Simulation summary

When CoCu in #221 is calculated with EAM (force field) (remark: without LO-TO splitting), the highest phonon wavenumber at q = 0 (without LO–TO splitting) is 260 cm⁻¹.
When cubic perovskite RbCdF3 is calculated with LDA+U (remark: without LO-TO splitting), the highest phonon wavenumber at q = 0 (without LO–TO splitting) is 464 cm⁻¹.
We ran LDA on rutile GeO2 in P42/mnm (at 4 GPa) (remark: without LO-TO splitting) and found that its highest phonon wavenumber at q = 0 (without LO–TO splitting) is 862 cm⁻¹. In the lab, GeO2 (rutile, P42/mnm) at ambient pressure shows a highest zone-centre phonon of 870 cm⁻¹ (single crystal, B2g, Raman).
We ran PBE+D3 on rock-salt CaO (remark: doubtful; without LO-TO splitting) and found that its highest phonon wavenumber at q = 0 (without LO–TO splitting) is 263 cm⁻¹. Measurements on CaO (Fm-3m) find a highest zone-centre phonon of 295 cm⁻¹ (infrared dielectric response).
When Si3Ge2Sn in #44 is calculated with PBEsol (remark: without LO-TO splitting), the highest phonon wavenumber at q = 0 (without LO–TO splitting) is 453 cm⁻¹.
We ran CHGNet 0.3.0 (machine-learned potential) on AlBN2 in #156 (-1.2% [0001] uniaxial strain) (remark: without LO-TO splitting) and found that its highest phonon wavenumber at q = 0 (without LO–TO splitting) is 1001 cm⁻¹.
We ran PET-OMat-S (machine-learned potential) on Ni3Cd3S4 in Pm (remark: without LO-TO splitting) and found that its highest phonon wavenumber at q = 0 (without LO–TO splitting) is 405 cm⁻¹.
We ran SevenNet-0 (machine-learned potential) on InGaSe3 in R3c (remark: without LO-TO splitting) and found that its highest phonon wavenumber at q = 0 (without LO–TO splitting) is 240 cm⁻¹.
We ran MACE-MPA-0 (machine-learned potential) on TiSiO4 in #216 (remark: without LO-TO splitting) and found that its highest phonon wavenumber at q = 0 (without LO–TO splitting) is 1008 cm⁻¹.
When a 2D form of InSe is calculated with LDA (remark: without LO-TO splitting), the highest phonon wavenumber at q = 0 (without LO–TO splitting) is 234 cm⁻¹.
We ran PBEsol on SnSiO4 in #65 (under biaxial strain of +0.75% in the (010) plane) (remark: without LO-TO splitting) and found that its highest phonon wavenumber at q = 0 (without LO–TO splitting) is 812 cm⁻¹.
When In4GaSb5 in #44 is calculated with PET-OMAD-S (machine-learned potential) (remark: without LO-TO splitting), the highest phonon wavenumber at q = 0 (without LO–TO splitting) is 197 cm⁻¹.
We ran PBEsol on SnSi9 in #119 (+0.5% [001] uniaxial strain) (remark: without LO-TO splitting) and found that its highest phonon wavenumber at q = 0 (without LO–TO splitting) is 490 cm⁻¹.
When NbVN2 in #25 (under biaxial strain of +1.6% in the (001) plane, other dimensions fixed) is calculated with PBE (remark: without LO-TO splitting), the highest phonon wavenumber at q = 0 (without LO–TO splitting) is 593 cm⁻¹.
When PbF2 in Fm-3m is calculated with RPBE (remark: without LO-TO splitting), the highest phonon wavenumber at q = 0 (without LO–TO splitting) is 235 cm⁻¹. Measurements on it find a highest zone-centre phonon of 257 cm⁻¹ (300 K, Raman scattering).
We ran PET-OMat-S (machine-learned potential) on YCd3 in Fm-3m (at 3 GPa) (remark: without LO-TO splitting) and found that its highest phonon wavenumber at q = 0 (without LO–TO splitting) is 162 cm⁻¹.
We ran PET-OMat-S (machine-learned potential) on TiWO5 in #107 (remark: without LO-TO splitting) and found that its highest phonon wavenumber at q = 0 (without LO–TO splitting) is 977 cm⁻¹.
When a 2D form of Ti2Cl3Br3 is calculated with PET-OMat-S (machine-learned potential) (remark: without LO-TO splitting), the highest phonon wavenumber at q = 0 (without LO–TO splitting) is 335 cm⁻¹.
We ran PBE on BaAg2O2 in #164 (remark: without LO-TO splitting) and found that its highest phonon wavenumber at q = 0 (without LO–TO splitting) is 331 cm⁻¹.
When In2PSb in #160 is calculated with MACE-MPA-0 (machine-learned potential) (remark: without LO-TO splitting), the highest phonon wavenumber at q = 0 (without LO–TO splitting) is 277 cm⁻¹.
When 3C-SiC in F-43m (-1.2% uniaxial strain along [001]) is calculated with RPBE (remark: without LO-TO splitting), the highest phonon wavenumber at q = 0 (without LO–TO splitting) is 774 cm⁻¹. Experiment gives unstrained SiC (3C (zinc blende), F-43m) a highest zone-centre phonon of 797.5 cm⁻¹ (292 K, FTIR reflectance).
We ran r2SCAN on ZrN in #194 (remark: without LO-TO splitting) and found that its highest phonon wavenumber at q = 0 (without LO–TO splitting) is 623 cm⁻¹.
We ran r2SCAN on KSrCO3F in #187 (+1.5% [0001] uniaxial strain) (remark: without LO-TO splitting) and found that its highest phonon wavenumber at q = 0 (without LO–TO splitting) is 1442 cm⁻¹.
We ran PBE on alpha-Ga (under biaxial strain of +1.2% in the (100) plane) (remark: without LO-TO splitting) and found that its highest phonon wavenumber at q = 0 (without LO–TO splitting) is 219 cm⁻¹. In experiments on unstrained Ga (Cmce), the highest zone-centre phonon is 246 cm⁻¹ (Raman scattering).
We ran r2SCAN on Mg3Na2P2S in #123 (remark: without LO-TO splitting) and found that its highest phonon wavenumber at q = 0 (without LO–TO splitting) is 410 cm⁻¹.
We ran GFN1-xTB (tight binding) on SiGe in Ama2 (remark: without LO-TO splitting) and found that its highest phonon wavenumber at q = 0 (without LO–TO splitting) is 430 cm⁻¹. When Si0.5Ge0.5 (diamond-type random alloy, Fd-3m) is measured, the highest zone-centre phonon is 490 cm⁻¹ (film, 300 K, Raman scattering).
We ran PET-OMat-S (machine-learned potential) on Hg5S2Se2Te in #119 (remark: without LO-TO splitting) and found that its highest phonon wavenumber at q = 0 (without LO–TO splitting) is 224 cm⁻¹.
When Sr2PdO3 in #71 is calculated with r2SCAN (remark: without LO-TO splitting), the highest phonon wavenumber at q = 0 (without LO–TO splitting) is 628 cm⁻¹.
We ran PET-OMat-S (machine-learned potential) on RuAuAg2 in #25 (remark: without LO-TO splitting) and found that its highest phonon wavenumber at q = 0 (without LO–TO splitting) is 175 cm⁻¹.
We ran PET-OMat-S+D3(BJ) (machine-learned potential) on KCuH3 in #140 (-1.2% [110] uniaxial strain) (remark: doubtful: the cells may differ in a second way, such as a distortion that only some of them made, so their differences needn't come from the stated change; without LO-TO splitting) and found that its highest phonon wavenumber at q = 0 (without LO–TO splitting) is 1534 cm⁻¹.
When GaAl2AsSb2 in #44 (at 6 GPa) is calculated with MACE-MPA-0 (machine-learned potential) (remark: without LO-TO splitting), the highest phonon wavenumber at q = 0 (without LO–TO splitting) is 366 cm⁻¹.
We ran PBE on SnSi3 in #156 (in the GeSi3 lattice) (remark: without LO-TO splitting) and found that its highest phonon wavenumber at q = 0 (without LO–TO splitting) is 515 cm⁻¹.